With PBE+D3, we obtain for rock-salt LiCl (space group Fm-3m) a calculated smallest direct gap of 6.486 eV. When it is measured, the band gap is 9.4 eV (rock salt, mostly low-temperature values).

With PET-OMat-S (machine-learned potential), we obtain for purple plague (Al₂Au) (space group #225) (under uniaxial strain of +1.5% in the [001] direction) an energy relative to the unstrained cell of -0.183 meV/atom and a uniaxial stress, positive in tension of -0.217 GPa.

Calculations on rhombohedral NbGe₂Sb (space group #160) with DFT-PBEsol yield a density of 7.432 g/cm³, a mean distance to the nearest neighbour of 2.634 Å, a lattice constant a of 3.658 Å, a lattice constant c of 20.81 Å and a mean distance from the Nb site to its 7 nearest neighbours of 2.763 Å.

With PBE+U, we obtain for orthorhombic TiMnCuO₄ (space group #74) a largest spin moment on one atom of 4.080 μB.

With DFT-PBEsol, we obtain for trigonal TiO₂ (space group #152) (under uniaxial strain of +1.6% in the [1-100] direction) an energy relative to the unstrained cell of 0.685 meV/atom and a uniaxial stress, positive in tension of 0.797 GPa.

With DFT-PBEsol, we obtain for a freestanding sheet of SnTiZrSe₆ (+1.2% in-plane biaxial strain) (remark: doubtful: the gap is so narrow that the bands may be inverted) a mean electron mass of 0.57 m_e.

With PET-OMat-S (machine-learned potential), we obtain for tetragonal TeMoO₆ (space group #123) a shear modulus (Hill average) of 132.8 GPa, a Young's modulus (Hill average) of 319.3 GPa, an elastic constant C11 of 330.3 GPa, an elastic constant C12 of 193.3 GPa, an elastic constant C13 of 4.54 GPa and an elastic constant C33 of 544.0 GPa.

With rSCAN, we obtain for trigonal MoW₃N₄ (space group #156) (remark: doubtful: it includes the strain energy of another functional's geometry) an energy of formation of -0.18 eV/atom.

Calculations on orthorhombic Au₂CoO₄ (space group #62) with DFT-r2SCAN yield a largest spin moment on one atom of 2.650 μB.

With DFT-PBEsol, we obtain for hexagonal ZrHf₂Y (space group #187) a lowest optical phonon at the zone centre (negative if imaginary) of 51.10 cm⁻¹.

Calculations on PbGe2Se3 (space group P-3m1) (+1.6% biaxial strain in the (0001) plane, other dimensions held) with DFT (LDA) yield an energy relative to the unstrained cell of 5.202 meV/atom and a mean in-plane stress, positive in tension of 2.203 GPa.

With DFT-r2SCAN, we obtain for tetragonal Sc₂LaS₄I (space group #123) a bulk modulus of 54 GPa.

With PBE+D3(BJ), we obtain for InGa3Se4 (space group P3m1) (-1% biaxial strain in the (0001) plane) a lattice constant a of 3.795 Å, a lattice constant c of 16.16 Å, a density of 5.273 g/cm³, a mean distance to the nearest neighbour of 2.506 Å, a shortest distance from Ga to its first shell of neighbours of 2.444 Å and a longest distance from Ga to its first shell of neighbours of 2.617 Å.

Calculations on ScGa2AlO6 (space group R3) (-1.5% biaxial strain in the (0001) plane) with MACE-MPA-0 (machine-learned potential) yield a volume of 9.9 Å³/atom.

Calculations on rhombohedral Ga₄In₃As₃Sb₄ (space group #160) (under uniaxial strain of +1.5% in the [0001] direction) with MACE-MPA-0+D3(BJ) (machine-learned potential) yield a volume of 28.9 Å³/atom.

With DFT-PBE, we obtain for trigonal Ag₂WZrS₄ (space group #156) (external pressure of 1 GPa) a lattice constant a of 3.351 Å, a lattice constant c of 15.61 Å, a density of 6.769 g/cm³ and a mean distance to the nearest neighbour of 2.487 Å.

Calculations on monoclinic Sc₂Te₃ (space group #15) with DFT-PBEsol yield a longest distance from Sc to its first shell of neighbours of 3.043 Å.

With PET-OMat-S+D3(BJ) (machine-learned potential), we obtain for As2Te3 (space group C2/m) (+1.6% uniaxial strain along [100]) a volume of 27.8 Å³/atom. When unstrained As2Te3 (C2/m) is measured, the volume is 28.45 Å³/atom (diffraction).

Calculations on tetragonal WTiLi₂O₆ (space group #83) with DFT-PBEsol yield a shear modulus (Hill average) of 105.2 GPa, a Young's modulus (Hill average) of 258.2 GPa, an elastic constant C11 of 251.5 GPa, an elastic constant C12 of 104.3 GPa and an elastic constant C13 of 63.19 GPa.

With PET-OMAD-S (machine-learned potential), we obtain for trigonal Ga₃PAs₂ (space group #156) a shear modulus (Hill average) of 38.33 GPa, a Young's modulus (Hill average) of 96.91 GPa, an elastic constant C11 of 128.6 GPa, an elastic constant C12 of 43.54 GPa, an elastic constant C13 of 34.00 GPa and an elastic constant C33 of 135.8 GPa.

With r2SCAN+rVV10, we obtain for rhombohedral Pb₄C₃Ge (space group #160) a density of states within about 0.2 eV of the Fermi level of 0.207 states/eV per atom.

Calculations on a sheet of TiSSe with DFT-r2SCAN (remark: doubtful) yield a work function of 5.50 eV.

With EAM (force field), we obtain for L10 FeNi (space group #123) (+1% (001) biaxial strain) (remark: without LO-TO splitting) a top optical phonon of 518 cm-1.

Calculations on In2GaP3 (space group I-4m2) (-3% biaxial strain in the (110) plane) with TASK yield a hole mass (harmonic mean over directions) of 0.237 m_e.